Computed values

Compound; Space group; Case; measured; Method; Result
hexagonal Au1 Ni8 Sn4 Te8(0001) surface; P6_3/mmc, #194; -; -; the study of adsorption in HSE06+D4 (starting from r2SCAN's structures); "ΔE_ads(COOH) at the HSE06-D4 level -0.65 eV; ΔE_ads(HCOO) at the HSE06-D4 level -0.52 eV; HSE06+D4 adsorption energy difference (COOH minus HCOO) -0.13 eV"
tetragonal Ga1 Li1 Mg14 S16; I4/mmm, #139; -; -; the study of doping limits (r2SCAN, against HSE06's band edges); "p-type Fermi level limit above Ev 0.99 eV; n-type doping limit (E_CBM − EF) 1.27 eV; min(n-type doping limit below CBM, p-type doping limit above VBM) 0.99 eV"
monoclinic Al2 In2 Pd7 Pt1; Pm, #6; -; -; r2SCAN; incompressibility 161 GPa
tetragonal Co3 Fe2(105) surface; I4/mmm, #139; -; -; r2SCAN; surface energy per unit area 2.67 J/m2
rhombohedral As1 Fe3 Ga1 Ta2; R3m, #160; -; -; r2SCAN; average volume per atom 13.7 Å3/atom
rhombohedral Cu1 Ir1 O2; R-3m, #166; -; -; r2SCAN; average volume per atom 12.2 Å3/atom
orthorhombic Ga1 Si3 Ti2; Pmma, #51; -; -; r2SCAN; "ρ_calc 4.73 g/cc; ΔE vs. competing phases 44 meV per atom; cohesive energy of the solid 4.86 eV per atom; D(EF) 0.36 per eV per atom"
tetragonal Al1 As2 Li1 Zn1; P-4m2, #115; -; -; NEVPT2; "ligand-field excitation energy to the ⁴T_1(F) state of cobalt(II) 0.88 eV; Co²⁺ ⁴A_2 → ⁴T_1(P) transition energy 2.36 eV"
cubic B1 Cd1 Mn3; Pm-3m, #221; -; -; r2SCAN; "largest site-resolved magnetic moment 3.21 Bohr magnetons; magnetic polarization J 1.63 T; absolute spin polarisation at the Fermi level 23 %; energy advantage of parallel spin alignment over the best alternative arrangement 62.8 meV per magnetic atom"
rhombohedral Au1 N4 Sc1 W2; R-3m, #166; -; -; r2SCAN; "shear modulus μ 124 GPa; Young's modulus 323 GPa"
rhombohedral As4 Ge1 H2 La6 O2; R-3m, #166; non-spin-polarized; -; r2SCAN+D4; ΔEf -1.69 eV per atom
Ti9N10; P-4; -; -; r2SCAN; "shear modulus μ 173 GPa; Young's modulus 425 GPa"
rhombohedral As4 Cs1 Ge2 Ru8 Ta7 Te2; R-3m, #166; -; -; r2SCAN+rVV10; magnetic moment per atom 0.00 μB per atom
monoclinic Ba6 Ga2 O12 Te1(001) surface; C2/m, #12; -; -; band alignment in G0W0 (on r2SCAN's bands); "ionisation potential of the most stable crystal face from one-shot GW 4.67 eV; depth of the G0W0 quasiparticle conduction band edge below the vacuum level 0.04 eV"
monoclinic Pt1 Sb1 Te4; P2/m, #10; -; -; r2SCAN+rVV10; average volume per atom 28.4 Å3/atom
BiBO3; P213; -; -; r2SCAN; r2SCAN electronic dielectric constant 4.06
hexagonal As1 Ge1 Ni2; P-6m2, #187; -; -; r2SCAN; incompressibility 153 GPa
HfNb31Ge15B; Cm; -; -; r2SCAN; ΔEf -0.51 eV per atom
rhombohedral In2 N1 Sc2(10-14) surface; R-3m, #166; -; -; r2SCAN; work function φ 3.36 eV
NiCu31Ge4; Pm; -; -; r2SCAN; incompressibility 155 GPa
Zn12AuHf11O36; P1; (111) surface; -; r2SCAN; surface energy per unit area 1.29 J/m2
tetragonal Bi2 Hf1 O4 S1; P4/mmm, #123; -; -; r2SCAN; average volume per atom 14.9 Å3/atom
MgBeTe2; Pna21; Cu on Be's site; -; the study of a defect (r2SCAN, against HSE06's band edges, with one trapped carrier's self-interaction removed); formation energy of the defect with the Fermi level at mid-gap, under growth conditions that favour it -0.23 eV
RbIO3; R3m; -; density = 4.471 g/cm³ (305 K); r2SCAN; "ρ_calc 4.62 g/cc; ΔE vs. competing phases -115 meV per atom; cohesive energy of the solid 3.11 eV per atom"
tetragonal Si9 Sn1; I-4m2, #119; -; -; r2SCAN+rVV10; average volume per atom 21.3 Å3/atom
tetragonal Nb5 Si3; I4/mcm, #140; -; -; r2SCAN; "elongation ratio of the Wulff shape 1; Wulff shape flatness 1.13; area fraction of the dominant facet family in the Wulff shape 34 %; surface energy weighted by Wulff facet area fractions 2.41 J/m2; formation energy at a particle size of 5 nm -0.397 eV per atom; equilibrium morphology sphericity 0.97"
Cs2Mo3Te4; Pm-3m; -; -; r2SCAN; average volume per atom 36.5 Å3/atom
cubic Co3 Ir1 Si8; Pm-3m, #221; -; -; r2SCAN; ΔEf -0.42 eV per atom
α-VTeO4; P2_1/c, #14; -; volume = 12.78 Å³/atom (diffraction); r2SCAN+U+rVV10; average volume per atom 12.9 Å3/atom
α-SnS; Pnma; -; smallest direct gap = 1.3 eV (orthorhombic, bulk), band gap = 1.08 eV (orthorhombic, single crystal, 300 K, indirect, optical absorption); r2SCAN; "calculated smallest direct band-gap energy Eg,dir 1.32 eV; calculated band gap including spin-orbit coupling 0.68 eV"
Cs3RbPtTe; Pmc21; (111) surface; -; r2SCAN+rVV10; surface energy per unit area 0.30 J/m2
2H-MoS2; -; -; Young's modulus = 200 GPa (bulk, approximate); r2SCAN+D4; "shear modulus μ 38 GPa; Young's modulus 92 GPa"